## Ni4SiGe3 (Pm), -0.75% biaxial strain in the (010) plane
DFT (PBEsol) results
volume: 12.7 Å3/atom

## h-BN (P63/mmc), at 2 GPa
DFT-LDA results
volume: 8.3 Å3/atom
expt.: BN (P63/mmc) at ambient pressure: volume 9.04 Å³/atom (diffraction)

## tetragonal NiCu$_8$Sb$_3$ (I$\bar{4}$m2), +0.5% axial strain in the [001] direction
PET-MAD-S 1.6 (machine-learned potential) results
volume: 14.2 Å3/atom

## tetradymite-type Sb2SeTe2 (R-3m)
DFT-LDA results
volume: 29.2 Å3/atom
expt.: volume 30.32 Å³/atom (302 K, diffraction)